DFT results

Within DFT-PBEsol, AlTaCN (P3m1, No. 156) is found to have a θ_D^el of 460.3 K.
ordered Cd0.5Zn0.5S (P-4m2, No. 115) was studied in DFT-PBEsol, where its θ_D^el equals 273.8 K.
hexagonal La2O2S (pressure: 8 GPa) was studied in DFT-PBEsol, where its θ_D^el equals 391.3 K.
Within DFT-PBEsol, calcite-type ScBO3 is found to have a θ_D^el of 746.4 K.
Within DFT-PBEsol, AuCu I is found to have a θ_D^el of 239.4 K.
RuCoSi2 (P4/mmm, No. 123) (same cell size and shape as RuCoAl2) was studied in DFT-PBEsol, where its θ_D^el equals 408.4 K.
Ga3AlSb4 (P-4m2) was studied in DFT-PBEsol, where its θ_D^el equals 261.6 K.
wurtzite CdS (P63mc) was studied in DFT-PBEsol, where its θ_D^el equals 217.1 K. When it is measured, the Debye temperature is 210 K (300 K).
Ag (Fm-3m, No. 225) was studied in DFT-r2SCAN, where its θ_D^el equals 219.2 K. When Ag (Fm-3m) is measured, the Debye temperature is 215 K (fcc).
D022 TiAl3 (I4/mmm, No. 139) was studied in DFT-PBEsol, where its θ_D^el equals 681.5 K. Measurements on it find a Debye temperature of 681 K (single crystal, 295 K, from elastic constants, ultrasonic velocities).
Within DFT-PBEsol, AgCuAl (P3m1, No. 156) is found to have a θ_D^el of 312.9 K.
chromatite (CaCrO4) was studied in DFT-PBEsol, where its θ_D^el equals 425.8 K.
rock-salt SnSb (Fm-3m) was studied in PW91, where its θ_D^el equals 215.3 K. In the lab, SnSb (rhombohedral, incommensurately modulated superlattice, R-3m) shows a Debye temperature of 208 K (calorimetric, specific heat).
AlB2-type VB2 (pressure: 15 GPa) was studied in DFT-PBEsol, where its θ_D^el equals 1228 K. Measurements on VB2 (P6/mmm) at ambient pressure find a Debye temperature of 810 K (calorimetric, low temperature, acoustic modes only convention, low-temperature heat capacity).